CsCl-type YCd by DFT (r2SCAN) -> V/N 26.1 Å^3/atom [experimental value: volume = 25.72 Å³/atom (diffraction)]
Rb2SnF6 (P-3m1) by DFT (r2SCAN) -> K<sub>0</sub> 29 GPa
MgMn<sub>3</sub>O<sub>4</sub> (P-4m2) by DFT-PBE -> formation energy -1.68 eV per atom
LaCo2 (R3m) by DFT (r2SCAN) -> site magnetic moment (max.) 1.66 Bohr magnetons, μ_0M_s 0.02 T, magnitude of the spin polarization at the Fermi level 43 %, E(lowest non-FM order) − E(FM) -56 meV per magnetic atom
LuCrFeSi<sub>2</sub> (P4/nmm) by DFT (r2SCAN) -> D<sub>calc</sub> 7.27 g/cm^3, cohesive energy 4.88 eV per atom, total DOS at the Fermi energy 0.33 per eV per atom
Ni<sub>12</sub>GaSi<sub>6</sub> (R-3m) by DFT-PBE -> formation energy -0.34 eV per atom
NaB<sub>5</sub>C (P4mm), NSP calculation by DFT (r2SCAN) -> formation energy -0.18 eV per atom
Tm<sub>5</sub>CuTl<sub>2</sub> (I4/mcm) by DFT (r2SCAN) (remark: 4f moments left out; the magnetic order is undecided) -> site magnetic moment (max.) 0.07 Bohr magnetons, μ_0M_s 0.06 T, magnitude of the spin polarization at the Fermi level 37 %, E(lowest non-FM order) − E(FM) 3 meV per magnetic atom
LiSc2NbC2 (P63/mmc) by DFT (r2SCAN) -> formation energy -0.55 eV per atom
AgAuF<sub>6</sub> (I4<sub>1</sub>/acd) by r²SCAN+rVV10 -> formation energy -1.20 eV per atom
Fe(OH)2Cl (C2/m) by r²SCAN+rVV10 -> site magnetic moment (max.) 3.86 Bohr magnetons, μ_0M_s 0.00 T, E(lowest non-FM order) − E(FM) -62 meV per magnetic atom
CsCuVSe<sub>3</sub> (Cmc2<sub>1</sub>) by DFT (r2SCAN) (remark: the magnetic order is undecided) -> site magnetic moment (max.) 1.31 Bohr magnetons, μ_0M_s 0.07 T, E(lowest non-FM order) − E(FM) 0.1 meV per magnetic atom
Tl<sub>2</sub>TcI<sub>6</sub> (Fm-3m) by r²SCAN+rVV10 -> formation energy -0.45 eV per atom
Li<sub>5</sub>Mn<sub>2</sub>N<sub>4</sub> (P-42m) by DFT (r2SCAN) -> V/N 10.1 Å^3/atom
MnCrO3(OH) (Pc) by r²SCAN+U -> formation energy -1.88 eV per atom
Cs<sub>2</sub>TiS<sub>6</sub> (C2/c) by r²SCAN+rVV10 -> D<sub>calc</sub> 3.29 g/cm^3, cohesive energy 3.82 eV per atom